InGaN2 (space group P3m1) / DFT (r2SCAN) / computed bandgap energy 0.7 eV [measured: In0.5Ga0.5N (alloy, wurtzite, P63mc): band gap 1.75 eV (film, 295 K, optical absorption)]
CuAu-ordered InAlAs2 (space group P-4m2), neutral In vacancy, under -2.4% of biaxial strain in the (001) plane, 32-atom cell / DFT (LDA) (remark: doubtful) / total magnetization of the cell 0.001 Bohr magnetons / highest spin magnetic moment among all atomic sites 0.000 Bohr magnetons
Fe3Ni2 (space group R-3m, rhombohedral), (0001) face, 8.1 Å thick film / DFT (r2SCAN) / work function φ 3.7 eV
Bi2Te3 (space group R-3m, rhombohedral), nanosheet, number of layers: 1 / PBE+D3(BJ) / cleavage energy E_cl 0.5 J/m2
Ga3P2As (space group Imm2, orthorhombic), (010) face, 17.5 Å thick film / DFT-PBEsol / mean nearest-neighbour distance 2.359 Å / extent of the slab's atomic coordinates along the surface normal 16.01 Å / shortest nearest-neighbor distance 2.328 Å
α-GeSe (space group Pnma, orthorhombic) / DFT (LDA) / formation energy from the elements -0.2 eV/atom [measured: formation enthalpy -50.3 kJ/mol (298.15 K, fluorine combustion calorimetry)]
α-PbO, nanosheet, number of layers: 2 / PW91 / conduction band minimum below the vacuum level 2.3 eV
ZnSiO3 (space group Imm2, orthorhombic), N replacing O (site 3 of 4), site fraction 1/30 / DFT (LDA) (remark: doubtful: it includes the strain energy of another functional's geometry) / substitution energy 4.5 eV
CsCl-type LaZn (space group Pm-3m, cubic) / DFT-PBE / incompressibility 47 GPa
NaO4I (space group C2/c, monoclinic), F replacing O, site fraction 1/16 / LAK / total magnetization of the cell 1 Bohr magnetons / highest spin magnetic moment among all atomic sites 0.220 Bohr magnetons
gamma-Ge3N4 / r²SCAN+D3(BJ)-ATM / average high-frequency dielectric constant 6.266
CdCl2 (space group R-3m, rhombohedral), nanosheet, number of layers: 1 / r²SCAN+rVV10 / conduction band minimum below the vacuum level 3.7 eV
MgMn2O4 (space group I4_1/a, tetragonal), N replacing O, with 12.5% nitrogen / DFT (r2SCAN) (remark: not the ground state; doubtful: the cell's symmetry or starting geometry may have kept it from a lower structure) / highest spin magnetic moment among all atomic sites 3.784 Bohr magnetons
ordered GaTe0.25Se0.75 (space group Cm, monoclinic) / PET-OMat-S+D3(BJ) (machine-learned potential) / formation energy from the elements -0.5 eV/atom
C15 ZrV2, Ti replacing Zr, with 12.5% titanium / DFT-PBE (remark: doubtful) / N(E) within ~0.4 eV of E_F 1.802 states/eV per atom
Al6P5As (space group Pm, monoclinic), neutral vacant P site (site 3 of 5), vs. pure elements, 24 atoms/cell / DFT (LDA) (remark: doubtful: it includes the strain energy of another functional's geometry) / defect formation energy 4.1 eV
CdZn5Te2SSe3 (space group Cm, monoclinic) / PET-OMAD-S (machine-learned potential) / volume 25 A^3/atom
rock-salt YSb, (001) face, 12.2 Å thick film / DFT-PBE / work function φ 4.2 eV
Cu2TlSe2 (space group I4/mmm), (100) surface, 7.6 Å film / BLYP / work function φ 4.8 eV
α-GeTe (space group R3m), (11-20) surface, 4.2 Å film / SCAN (remark: doubtful: it includes the strain energy of another functional's geometry) / surface energy σ 0.2 J/m2
Cr3MoFeCoB4 (space group Pm, monoclinic) / DFT-PBEsol / N(E) within ~0.4 eV of E_F 0.858 states/eV per atom / near-E_F spin polarization -6.21 % / highest spin magnetic moment among all atomic sites 1.595 Bohr magnetons
NbSe2 (space group P6_3/mmc, hexagonal), nanosheet, number of layers: 3 / rSCAN / work function φ 5.1 eV
ZrTi3 (space group P63/mmc), (0001) surface, 9.4 Å film / PET-MAD-S 1.6 (machine-learned potential) / surface energy σ 2.1 J/m2
ScVC2 (space group R-3m, rhombohedral), (10-10) face, 4.4 Å thick film / PET-OMat-S (machine-learned potential) / surface energy σ 2.7 J/m2